{"formula": "Hf2N5Nb2Zr", "sg": "No. 71", "xc": "GGA-PBEsol", "formation energy [eV/atom]": -1.7}
{"formula": "CdMgPt4", "sg": "P-6", "xc": "SevenNet-0 (machine-learned potential)", "formation energy [eV/atom]": -0.4}
{"formula": "Ba7CaO24Pb8", "sg": "No. 221", "xc": "SevenNet-l3i5+D3(BJ) (machine-learned potential)", "formation energy [eV/atom]": -1.8}
{"formula": "Pb2SiC", "sg": "Cm", "xc": "MACE-MPA-0 (machine-learned potential)", "formation energy [eV/atom]": 0.5}
{"formula": "BaSi", "sg": "Cmcm", "xc": "optB88-vdW", "remark": "doubtful: it includes the strain energy of another functional's geometry", "formation energy [eV/atom]": -0.5, "lab value": "formation enthalpy = -100.2 kJ/mol (powder, Knudsen effusion vapour pressures)"}
{"formula": "CGe5Si2", "sg": "No. 156", "xc": "GGA-PBEsol", "formation energy [eV/atom]": 0.3}
{"formula": "MgS5Zn4", "sg": "No. 160", "xc": "r²SCAN", "remark": "doubtful: it includes the strain energy of another functional's geometry", "formation energy [eV/atom]": -1.1}
{"formula": "F6NaNiSn", "sg": "No. 150", "xc": "PBE+U", "formation energy [eV/atom]": -2.6}